DFT results

GeSi13 (space group No. 8), neutral point defect Ge_i, 28-atom cell, Ge-rich; PET-OMAD-S (machine-learned potential); defect formation energy 3.53 eV
Tl2MnCl2Br4 (space group No. 139), neutral point defect Cl_i, 36-atom cell, from the pure elements; SevenNet-l3i5 (machine-learned potential) (remark: doubtful: the cell's symmetry or starting geometry may have kept it from a lower structure); defect formation energy 1.00 eV
HgSbTeI (space group No. 8), (010) facet, 10.6 Å film; HISS; theoretical smallest direct gap 1.619 eV
Nb2Cu (space group No. 140), (101) facet, 13.3 Å film; r2SCAN+SOC; work function 4.13 eV
HfPdAu2 (space group No. 59), (001) facet, 5.0 Å film; HISS (remark: doubtful); work function 4.63 eV
ZrPd2Si2 (space group No. 139), point defect As_Si, 1 in 10; PBEsol; substitution energy 0.73 eV
TiVSn (space group No. 139), (001) facet, 14.3 Å film; HSE12s; theoretical band gap 0.00 eV
Zr2Ni2Si3 (space group No. 11), point defect Hf_Zr (9-fold site), 1 in 8; PBEsol; density of states within about 0.4 eV of the Fermi level 0.459 states/eV per atom
hexagonal gallium(III) sulfide, point defect Ge_S (site 3 of 3), 1 in 18; LDA; theoretical widest gap near the Fermi level 0.897 eV; theoretical gap between filled and empty levels 0.897 eV [observed: undoped Ga2S3 (Cc): band gap = 3.4 eV]
SrInB2O6 (space group No. 148), point defect Sn_In, 1 in 4; r2SCAN; substitution energy -2.13 eV
La2IrAu3Ga4 (space group No. 21), point defect Pt_Au (5-fold site), 1 in 9; PBEsol; substitution energy -0.77 eV
Ga3NP2 (space group No. 119), (100) facet, 3.6 Å film; PBEsol; ionization potential 5.06 eV
MgLa2N2 (space group No. 139), (101) facet, 10.8 Å film; r2SCAN+SOC; work function 2.42 eV
SrMnGe (space group No. 129), (100) facet, 9.9 Å film; PBEsol; density of states within about 0.2 eV of the Fermi level 0.655 states/eV per atom; spin polarisation near the Fermi level -19.07 %; largest spin moment on one atom 2.509 μB
W7Ag (space group No. 65), (010) facet, 11.1 Å film; vdW-DF3-opt1; density of states within about 0.2 eV of the Fermi level 0.734 states/eV per atom
Pd2Te3 (space group P-3m1), (10-10) surface, 3.5 Å film; MACE-MPA-0 (machine-learned potential); surface energy 0.23 J/m²
Pb4Se3Te (space group No. 44), (100) facet, 15.5 Å film; rMS-RPBEl (remark: doubtful: it includes the strain energy of another functional's geometry); surface energy 0.04 J/m²
Ba2MgAu3Zn4 (space group No. 115); PBEsol; density of states within about 0.4 eV of the Fermi level 0.513 states/eV per atom
Ta2NbW3 (space group No. 65), neutral point defect Ta_Nb, 36-atom cell, from the pure elements; r2SCAN; defect formation energy -0.11 eV
Ag3Zn3Ga2 (space group C2/m), (010) surface, 8.5 Å film; r2SCAN (remark: doubtful); density of states within about 0.2 eV of the Fermi level 0.231 states/eV per atom
CaMgSbI (space group No. 166); PBEsol+D3; hole mass (harmonic mean over directions) 0.413 m_e
Pd2Ni2GeSi (space group P4mm), neutral Ge-on-Pd antisite (next to 4 Ge, 4 Ni, 4 Pd and 1 Si), 24-atom cell, from the pure elements; PET-MAD-S 1.6 (machine-learned potential); defect formation energy 2.44 eV
SrSm2Al2O7 (space group I4/mmm); BEEF-vdW; largest spin moment on one atom 5.063 μB
Na2YInI6 (space group No. 146), point defect Cd_Na (site 2 of 2), 1 in 6; HSE06; theoretical widest gap near the Fermi level 1.303 eV; theoretical gap between filled and empty levels 0.937 eV; net spin moment of the cell 1 μB; largest spin moment on one atom 0.505 μB
Mn3Sn (space group No. 194); r2SCAN; net moment 2.11 μB per atom
Ti2FeRh2CuAl2 (space group No. 115), neutral point defect Ti_Fe, 32-atom cell, from the pure elements; r2SCAN (remark: doubtful); defect formation energy -0.10 eV
GeSbTe3 (space group P21/m), sheet, 2 layers; HSE06; theoretical band gap 0.00 eV
Cu2CrGaO4 (space group No. 12), point defect Mg_Cu, 1 in 8; HSE06; theoretical widest gap near the Fermi level 1.920 eV; theoretical gap between filled and empty levels 0.318 eV; net spin moment of the cell 1 μB; largest spin moment on one atom 2.628 μB [observed: CuGa0.5Cr0.5O2 (alloy, rhombohedral delafossite, R-3m): optical gap = 3.13 eV (film, 300 K, UV-Vis transmittance)]
Mg3Y3IrZn2 (space group P-62m), (10-10) surface, 12.3 Å film; optB88-vdW; work function 3.17 eV
Hf3ZrS2Se6, neutral Se vacancy (site 6 of 6) in a sheet, 36-atom cell; HSE06; electron affinity 4.63 eV
Au2Ag7InSn2 (space group No. 38), neutral point defect Ag_Au, 36-atom cell; vdW-DF3-opt1; density of states within about 0.4 eV of the Fermi level 0.305 states/eV per atom
NiAgCu4 (space group No. 164); HSE06 (remark: doubtful: it includes the strain energy of another functional's geometry); energy of formation 0.09 eV per atom